Calculated properties

Ta3HfC4 (P4/mmm) | PET-OMat-S (machine-learned potential) | shear modulus (VRH average) 187.0 GPa | Young's modulus (Voigt–Reuss–Hill average) 461.8 GPa | C11 529.2 GPa | C12 217.0 GPa | C13 122.7 GPa | C33 628.9 GPa
tetragonal Al2N3Sc (#119), -1% axial strain in the [110] direction | PBEsol | shear modulus (VRH average) 68.78 GPa | Young's modulus (Voigt–Reuss–Hill average) 183.1 GPa | strain-induced change in total energy 0.417 meV atom⁻¹ | uniaxial stress σ (positive in tension) -1.098 GPa | ν (Hill average) 0.331
trigonal Ag2AuSn (#156) | SevenNet-0 (machine-learned potential) | shear modulus (VRH average) 6.24 GPa | Young's modulus (Voigt–Reuss–Hill average) 18.16 GPa | C11 67.55 GPa | C12 61.68 GPa | C13 66.30 GPa | C33 113.0 GPa
O3-type sodium cobalt oxide | PBEsol | shear modulus (VRH average) 93.90 GPa | Young's modulus (Voigt–Reuss–Hill average) 234.0 GPa | C11 336.9 GPa | C12 93.27 GPa | C13 78.72 GPa | C33 230.9 GPa
rock salt lutetium monosulfide | MACE-MPA-0 (machine-learned potential) | shear modulus (VRH average) 47.78 GPa | Young's modulus (Voigt–Reuss–Hill average) 124.4 GPa | C11 247.0 GPa | C12 33.25 GPa | C44 25.96 GPa | ν (Hill average) 0.302
tetragonal AlBN2 (#115) | PBEsol | shear modulus (VRH average) 182.6 GPa | Young's modulus (Voigt–Reuss–Hill average) 447.1 GPa | C11 577.0 GPa | C12 43.79 GPa | C13 168.4 GPa
tetragonal AsB2N (#115), under biaxial strain of +2% in the (100) plane | PBEsol | shear modulus (VRH average) 158.9 GPa | Young's modulus (Voigt–Reuss–Hill average) 368.1 GPa | strain-induced change in total energy 11.65 meV atom⁻¹ | average in-plane stress (tensile positive) 9.711 GPa | ν (Hill average) 0.158 | longitudinal sound velocity v_l (polycrystalline) 9.136 km/s
HfTiNbN3 (I4mm) | PET-MAD-S 1.6 (machine-learned potential) | shear modulus (VRH average) 127.7 GPa | Young's modulus (Voigt–Reuss–Hill average) 324.2 GPa | C11 430.2 GPa | C12 223.5 GPa | C13 98.65 GPa | C33 424.4 GPa
zinc blende cadmium(II) sulfide | PET-OMAD-S (machine-learned potential) | shear modulus (VRH average) 16.51 GPa | Young's modulus (Voigt–Reuss–Hill average) 45.37 GPa | C11 72.12 GPa | C12 53.98 GPa | C44 24.63 GPa | ν (Hill average) 0.374; vs experiment: CdS (P63mc): Poisson's ratio = 0.38; CdS (hexagonal, P63mc): shear modulus = 15 GPa (polycrystal, 293 K), Young's modulus = 42 GPa (293 K, polycrystal average from single-crystal data)
tetragonal ordered Nb0.5Ta0.5W (#123) | PET-OMat-S (machine-learned potential) | shear modulus (VRH average) 60.74 GPa | Young's modulus (Voigt–Reuss–Hill average) 167.5 GPa | C11 307.9 GPa | C12 204.0 GPa | C13 180.5 GPa | C33 334.5 GPa
pyrite iron diselenide | PET-OMAD-S (machine-learned potential) | shear modulus (VRH average) 108.0 GPa | Young's modulus (Voigt–Reuss–Hill average) 256.8 GPa | C11 315.1 GPa | C12 48.46 GPa | C44 93.81 GPa | ν (Hill average) 0.188
cubic Pb3S4Sc (#221) | PET-OMAD-S (machine-learned potential) | shear modulus (VRH average) 25.23 GPa | Young's modulus (Voigt–Reuss–Hill average) 66.79 GPa | highest phonon frequency at q = 0 for the cell used in the calculation 185.2 cm⁻¹ | ν (Hill average) 0.324 | longitudinal sound velocity v_l (polycrystalline) 3.730 km/s | shear sound speed (polycrystalline) 1.904 km/s
alpha-scandium | PET-MAD-S 1.6 (machine-learned potential) | shear modulus (VRH average) 34.81 GPa | Young's modulus (Voigt–Reuss–Hill average) 84.09 GPa | C11 97.11 GPa | C12 26.80 GPa | C13 24.16 GPa | C33 88.16 GPa; vs experiment: shear modulus = 29.4 GPa (α, hcp, 300 K), Young's modulus = 75.5 GPa (hcp), C11 = 99.3 GPa (hcp, single crystal, 298 K), C12 = 45.7 GPa (α, hexagonal close-packed, single crystal, 293 K, adiabatic), C13 = 29.4 GPa (hcp, single crystal, 298 K), C33 = 107 GPa (295 K, measured values compiled by Hearmon)
Zr2TaWN2 (P4mm) | PET-OMat-S (machine-learned potential) | shear modulus (VRH average) 55.78 GPa | Young's modulus (Voigt–Reuss–Hill average) 147.2 GPa | C11 305.6 GPa | C12 178.7 GPa | C13 100.5 GPa | C33 108.1 GPa
cubic BIn3P4 (#215) | GFN1-xTB (tight binding) | shear modulus (VRH average) 27.89 GPa | Young's modulus (Voigt–Reuss–Hill average) 74.85 GPa | highest phonon frequency at q = 0 for the cell used in the calculation 484.2 cm⁻¹ | energy relative to the composition-weighted average of InP and BP in their F-43m forms 215.0 meV atom⁻¹ | ν (Hill average) 0.342 | H_V (empirical estimate) 4.211 GPa
InGa2PAs2 (I-4m2) | PBEsol | shear modulus (VRH average) 37.82 GPa | Young's modulus (Voigt–Reuss–Hill average) 95.79 GPa | C11 126.2 GPa | C12 26.99 GPa | C13 50.99 GPa